DFT results

According to vdW-DF-cx, a 2D slab of AsBrZr (P3m1) (thickness of 3 layers) (remark: doubtful) has an electron affinity χ of 5.75 eV.
At the r²SCAN level, an As$_2$Cd$_4$S(11$\bar{2}$0) slab (P3m1) (11.1 Å slab) shows an electron affinity χ of 4.32 eV.
According to PBEsol+D3, a BrKO$_3$(11$\bar{2}$0) slab (R3m) (17.8 Å slab) has an electron affinity χ of 2.50 eV.
At the GGA-PBE level, a 2D slab of ordered Mg$_{0.5}$Cd$_{0.5}$I$_2$ shows an electron affinity χ of 4.08 eV.
According to PBE+D3, a cubic CdTe(110) slab (11.5 Å slab) has an electron affinity χ of 3.86 eV. In the lab, CdTe (F-43m) shows an electron affinity of 4.28 eV.
At the GGA-PBEsol level, a Bi$_2$O$_2$Se(101) slab (I4/mmm) (7.4 Å slab) shows an electron affinity χ of 3.07 eV.
At the GGA-PBE level, a F$_4$LiV(110) slab (I4$_1$/a) (6.9 Å slab) shows an electron affinity χ of 4.07 eV.
According to r2SCAN+rVV10, a Cd$_2$MgTe$_3$(010) slab (Imm2) (6.9 Å slab) has an electron affinity χ of 3.65 eV.
According to LDA, an AlGa$_2$In$_2$P$_5$(11$\bar{2}$0) slab (R3m) (6.0 Å slab) has an electron affinity χ of 4.95 eV.
According to GGA-PBE, an ordered Cd$_{0.25}$Zn$_{0.75}$O(010) slab (Cm) (5.0 Å slab) has an electron affinity χ of 4.33 eV.
According to PBE+D3(BJ), a sheet of As (Cmce) (2 layers) has an electron affinity χ of 4.10 eV.
At the LDA+SOC level, a 2D slab of PtS$_2$ (P$\bar{3}$m1) (1-layer) shows an electron affinity χ of 4.80 eV.
According to GGA-PBEsol, a zincblende AlP(110) slab (F$\bar{4}$3m) (7.7 Å slab) has an electron affinity χ of 4.46 eV.
At the GGA-PBE level, the (11-20) surface of CdMnS2 (R3m) (4.1 Å film) (remark: not the ground state) shows an electron affinity χ of 4.20 eV.
According to GGA-PBE, the (100) surface of BaZrO3 (I4/mcm) (11.9 Å film) has an electron affinity χ of 2.30 eV.
According to LDA, a 2D slab of β-BrHfN (R$\bar{3}$m) (1-layer) has an electron affinity χ of 4.41 eV.
At the PBE+D3(BJ) level, a 2D slab of BiSbTe$_3$ (P2$_1$/m) (thickness of 2 layers) shows an electron affinity χ of 4.34 eV.
At the GGA-PBEsol level, a Hf$_2$O$_7$Y$_2$(010) slab (C2/m) (9.4 Å slab) shows an electron affinity χ of 2.18 eV.
According to HSE06, a Br$_3$Cl$_3$Cs$_2$Ga$_2$(110) slab (Fmm2) (15.0 Å slab) has an electron affinity χ of 4.24 eV.
At the r²SCAN level, an ordered Mg$_{0.5}$Zn$_{0.5}$O(010) slab (C2/m) (7.5 Å slab) shows an electron affinity χ of 3.56 eV.
At the GGA-PBEsol level, a Si$_2$Sn(100) slab (Imma) (H-terminated 6.1 Å slab) shows an electron affinity χ of 3.73 eV.
At the PBE+D3(BJ) level, a 2D slab of ordered InTe$_{0.5}$Se$_{0.5}$ (Cm) (1-layer) (remark: doubtful) shows an electron affinity χ of 4.13 eV.
According to r²SCAN, a layered LiNbO$_2$(11$\bar{2}$0) slab (4.3 Å slab) has an electron affinity χ of 2.82 eV.
According to GGA-PBE, a MgN$_2$Sn(11$\bar{2}$0) slab (R3m) (6.7 Å slab) has an electron affinity χ of 4.31 eV.